compound  symmetry  functional  V/N [A^3/atom]  experiment
NaY3Bi2Te2  R-3m  PBEsol  30.5  -
RbTa3O6  P-62m  r2SCAN+rVV10  15.8  -
Rb3Lu2(AsO4)3  P-1  r²SCAN  15.3  -
LaYS3  R3c  r²SCAN  27.2  -
CsAuSe3  C2/c  r2SCAN+rVV10  31.0  volume = 31.67 Å³/atom (diffraction)
Li4Si2H  Cmmm  r²SCAN  13.0  -
BiSCl  Pnma  optB86b-vdW  26.8  volume = 25.33 Å³/atom (diffraction)
Zr4NCl6  P-3m1  r2SCAN+rVV10  19.9  -